DFT results

Ti2Nb2CN3 (#99)
functional: r²SCAN+rVV10
volume: 10 Å³/atom

Zn3Al3Ga2 (#166)
functional: MACE-MPA-0 (machine-learned potential)
volume: 17 Å³/atom

MnTeMoO6 (#18)
functional: rVV10
remark: not the ground state
volume: 14 Å³/atom

tetragonal rutile SnO2
functional: SevenNet-l3i5 (machine-learned potential)
volume: 13 Å³/atom
observed: volume = 11.92 Å³/atom (diffraction)